Computed values

## InN (P6_3/mmc, #194)
GGA-PBE results
volume: 13.4 Å³/atom
expt.: InN (P63mc): volume 15.39 Å³/atom (diffraction)

## Y2CH2 (I-4m2, #119)
vdW-DF-cx results
volume: 21.2 Å³/atom

## AgMg2OH3 (P4/mmm, #123)
MACE-MPA-0 (machine-learned potential) results
volume: 11.7 Å³/atom

## Ir2NiAgAl8 (C222, #21)
GGA-PBEsol results
volume: 15.5 Å³/atom